DFT results

AlSnO3 in P-31m, Zn substituting for Al, 1 in 6 | r²SCAN | calculated largest energy gap near the Fermi level: 2.285 eV | calculated ε(lowest unoccupied) − ε(highest occupied): 0.000 eV
ordered HgS0.5Te0.5 in I-42d, neutral F_i defect, 32-site supercell | HSE06 | calculated largest energy gap near the Fermi level: 0.438 eV | calculated ε(lowest unoccupied) − ε(highest occupied): 0.000 eV
CsRb2Au3As2 in R-3m, Ag_Au defect, 1 of 12 replaced | LDA | calculated largest energy gap near the Fermi level: 1.076 eV | calculated ε(lowest unoccupied) − ε(highest occupied): 1.076 eV
Sc4In3N7 in Imm2, As_N defect (site 3 of 7), 1 of 14 replaced | AM05 | calculated largest energy gap near the Fermi level: 0.303 eV | calculated ε(lowest unoccupied) − ε(highest occupied): 0.303 eV
ordered In0.375Ga0.625Se0.5S0.5 in P1 | LDA | calculated largest energy gap near the Fermi level: 0.344 eV | calculated ε(lowest unoccupied) − ε(highest occupied): 0.344 eV
ordered Hf0.8Ti0.2S0.2Se1.8, neutral Ti_Hf defect (site 2 of 4) in a sheet, 30-site supercell | LDA | calculated largest energy gap near the Fermi level: 0.301 eV | calculated ε(lowest unoccupied) − ε(highest occupied): 0.301 eV
Ga2Al5As7 in R3m, neutral Al-on-Ga antisite (site 1 of 2), 42-atom cell | HSEsol | calculated largest energy gap near the Fermi level: 1.886 eV | calculated ε(lowest unoccupied) − ε(highest occupied): 1.886 eV
BeCd4Te5 in I-4 | DD-RSH-CAM | calculated largest energy gap near the Fermi level: 2.201 eV | calculated ε(lowest unoccupied) − ε(highest occupied): 2.201 eV
WO3 in P4/nmm | DSH | calculated largest energy gap near the Fermi level: 2.034 eV | calculated ε(lowest unoccupied) − ε(highest occupied): 2.034 eV; vs experimental value: WO3 (P21/c): band gap 2.7 eV (indirect)
ordered CdS0.4Se0.6 in Cm | HSE06 | calculated largest energy gap near the Fermi level: 1.571 eV | calculated ε(lowest unoccupied) − ε(highest occupied): 1.571 eV
InBiTe in Pnma | PBEsol+D3 | calculated largest energy gap near the Fermi level: 0.502 eV | calculated ε(lowest unoccupied) − ε(highest occupied): 0.502 eV
Be3CdZn3S7 in R3m | B1WC | calculated largest energy gap near the Fermi level: 2.930 eV | calculated ε(lowest unoccupied) − ε(highest occupied): 2.930 eV
Tl2PdHg2Cl8 in C2/m, Cd_Tl defect, 1 of 4 replaced | HSE06 | calculated largest energy gap near the Fermi level: 1.144 eV | calculated ε(lowest unoccupied) − ε(highest occupied): 0.234 eV
Hg3Zn3S4Se2 in Pmm2, Te_S defect (site 1 of 4), 1 of 8 replaced | optB88-vdW | calculated largest energy gap near the Fermi level: 0.246 eV | calculated ε(lowest unoccupied) − ε(highest occupied): 0.246 eV
In2Ga2P3As in Pm, neutral P-on-As antisite (next to 1 Ga and 3 In), 32-atom cell | HSE12 | calculated largest energy gap near the Fermi level: 1.647 eV | calculated ε(lowest unoccupied) − ε(highest occupied): 1.647 eV
ordered Cd0.875Zn0.125S in Imm2 | r²SCAN+D3(BJ)-ATM | calculated largest energy gap near the Fermi level: 0.717 eV | calculated ε(lowest unoccupied) − ε(highest occupied): 0.717 eV
LiTl2FeF6 in Fm-3m | HSE06 | calculated largest energy gap near the Fermi level: 3.460 eV | calculated ε(lowest unoccupied) − ε(highest occupied): 3.460 eV | max. atomic spin moment ms: 4.268 μ_B
ordered GaTe0.375Se0.625 in Pm | TPSSh | calculated largest energy gap near the Fermi level: 1.246 eV | calculated ε(lowest unoccupied) − ε(highest occupied): 1.246 eV
AgC4NH3I in P-1, Al_C defect (site 3 of 4), 1 of 16 replaced | HSE06+D3(BJ) (remark: doubtful) | calculated largest energy gap near the Fermi level: 1.329 eV; vs experimental value: undoped AgC4NH3I (P-1): optical gap 2.92 eV (powder, diffuse reflectance)
ordered Mg0.75Cd0.125Zn0.125O in Cmmm, neutral V_O defect (next to 2 Cd, 2 Mg and 2 Zn), 32-site supercell | HSE06 | calculated largest energy gap near the Fermi level: 2.375 eV | calculated ε(lowest unoccupied) − ε(highest occupied): 2.375 eV
BaCrP2O7 in P-1 | PBEsol | calculated largest energy gap near the Fermi level: 1.265 eV | calculated ε(lowest unoccupied) − ε(highest occupied): 1.265 eV
Ca2LaNbO6 in R3, Ta_Nb defect, 1 of 4 replaced | PBEsol | calculated largest energy gap near the Fermi level: 3.797 eV | calculated ε(lowest unoccupied) − ε(highest occupied): 3.797 eV
Ag4CdGe2S7 in Cc | TASK | calculated largest energy gap near the Fermi level: 1.801 eV | calculated ε(lowest unoccupied) − ε(highest occupied): 1.801 eV
ordered GaP0.625Sb0.375 in Pm, neutral P_Ga defect (site 7 of 8), 32-site supercell | HSE03+SOC | calculated largest energy gap near the Fermi level: 0.650 eV | calculated ε(lowest unoccupied) − ε(highest occupied): 0.650 eV